Computed values

We ran DD-RSH-CAM on cubic double perovskite barium zinc tungstate (biaxially strained by +1.2% in the (110) plane) and found that its computed minimum direct band gap is 5.649 eV.
When Mo2O6TiV [R3] (biaxially strained by +3.6% in the (0001) plane) is calculated with DFT (PBEsol) (remark: doubtful: it relaxed to a cell whose proportions differ from the given one's by over 8%), the mean atomic volume is 10.5 Å³/atom.
We ran hybrid DFT (HSE06) on CdZnSn2O6 [R3] and found that its formation energy is -1.50 eV per atom.
When CuScSn [P63mc] is calculated with WC, the electronic DOS in a window of about ±0.2 eV centered on the Fermi energy is 0.203 states/eV per atom.
When Ag2CdSiSe4 [I-42m] is calculated with hybrid DFT (HSE06), the formation energy is -0.47 eV per atom.
We ran hybrid DFT (HSE06) on MoW3O12 [Pm] (+1.6% biaxial strain in the (001) plane, other dimensions held) (remark: without LO-TO splitting) and found that its maximum zone-center phonon frequency (no LO-TO splitting) is 1044 cm⁻¹.
When rutile-type zirconium dioxide (biaxially strained by +2% in the (001) plane) is calculated with MS-PBEl, the computed minimum direct band gap is 3.884 eV. In experiments on unstrained ZrO2 (monoclinic, P21/c), the smallest direct gap is 5.3 eV (electron energy loss spectroscopy).
We ran PET-OMat-S (machine-learned potential) on Ca4CdPd4Zn [C2/m] and found that its GH is 24.18 GPa, its Hill-averaged Young's modulus is 63.81 GPa, its Poisson's ratio (Hill) is 0.320, its polycrystalline longitudinal sound velocity is 4.033 km/s, its aggregate shear-wave velocity VS is 2.076 km/s and its Debye temperature ΘD from the average sound velocity is 244.8 K.
When Ag4SrP2 [R-3m] is calculated with AM05, the mean atomic volume is 19.1 Å³/atom.
We ran hybrid DFT (HSE06) on LaOsSi3 [I4mm] (-3% equibiaxial strain in (001), other strain components zero) and found that its electronic DOS in a window of about ±0.2 eV centered on the Fermi energy is 0.295 states/eV per atom, its E(ε) − E(0) is 32.05 meV/atom and its direction-averaged in-plane stress σip (positive for tension) is -10.18 GPa.
We ran hybrid DFT (HSE06) on chalcopyrite magnesium silicon nitride and found that its computed bandgap energy is 4.75 eV. As measured, MgSiN2 (wurtzite-type superstructure, orthorhombic, Pna21) has a band gap of 5.6 eV (powder, X-ray absorption and emission spectroscopy).
When WZn2Ga [P4/mmm] is calculated with HSE12s+SOC, the electronic DOS in a window of about ±0.2 eV centered on the Fermi energy is 0.450 states/eV per atom and the mean magnitude of the group velocity on the Fermi surface is 5.010 10⁵ m/s.
We ran DFT (r2SCAN) on Ba2O6PbSn3 [P1] and found that its mean atomic volume is 21.2 Å³/atom.
We ran HISS+SOC on Y3Si2N3O4 [I-4m2] (on the lattice of La3Si2N3O4) and found that its computed minimum direct band gap is 3.865 eV.
When Ca2Ni2Zn [Immm] (biaxially strained by +1.6% in the (100) plane) is calculated with HSEsol, the computed bandgap energy is 0.00 eV.
When Y3LuGa4 [Cm] is calculated with LAK, the electronic DOS in a window of about ±0.4 eV centered on the Fermi energy is 0.643 states/eV per atom.